First-principles data

compound	space group	system	method	result	experiment
Cu2SiO3	Cmc2_1, orthorhombic	-	GW (G₀W₀@PBEsol)	theoretical smallest direct gap 2.901 eV	-
Cd2HgTe3	Cmc21	(100) surface, 13.8 Å film	HSE12s	theoretical smallest direct gap 1.723 eV	-
KAcSeTe	R3m	(11-20) surface, 7.0 Å film	HSE12	theoretical smallest direct gap 2.493 eV	-
FrAsSe3	P21	(100) surface, 4.9 Å film	HSE06 hybrid DFT	theoretical smallest direct gap 1.289 eV	-
LaO2	Amm2, orthorhombic	-	HSE06 hybrid DFT	theoretical smallest direct gap 4.697 eV	-
ZnSnTe2	P6_3mc, hexagonal	two-dimensional structure, 1 layer	GW (G₀W₀@r²SCAN)	theoretical smallest direct gap 2.421 eV	-
(010) Rb4CsF5 surface	C2/m, monoclinic	8.0 Å film	GGA-PBEsol	theoretical smallest direct gap 4.515 eV	-
(110) CsPSSe2 surface	Immm, orthorhombic	11.4 Å film	HISS	theoretical smallest direct gap 3.006 eV	-
(001) aluminum phosphide surface	P4_2/mnm, tetragonal	3.9 Å film	HSE06 hybrid DFT	theoretical smallest direct gap 3.348 eV	bulk AlP (F-43m): smallest direct gap 3.6 eV (298 K, at zone centre)
(100) Al2BaTe4 surface	P4/nbm, tetragonal	4.2 Å film	HSE06 hybrid DFT	theoretical smallest direct gap 2.910 eV	-
(110) PdBaS2 surface	Cmcm, orthorhombic	5.7 Å film	HSEsol	theoretical smallest direct gap 1.932 eV	-
(11-20) AgScTe2 surface	R3m, rhombohedral	6.3 Å film	HSE06 hybrid DFT	theoretical smallest direct gap 1.690 eV	-
K2HOBr	P21/m	(010) surface, 8.4 Å film	GGA-PBEsol	theoretical smallest direct gap 3.511 eV	-
Cd4ZnS3Se2	Cm	(010) surface, 8.2 Å film	GGA-PBEsol	theoretical smallest direct gap 1.634 eV	-
(010) CdPb3SSe3 surface	Cm, monoclinic	6.3 Å film	HSE06 hybrid DFT	theoretical smallest direct gap 1.128 eV	-
ZrSe2	R-3m	sheet, 3 layers	HSE06+D3	theoretical smallest direct gap 1.858 eV; directionally averaged hole effective mass (harmonic mean) 0.198 m0	bulk ZrSe2 (P-3m1): smallest direct gap 1.61 eV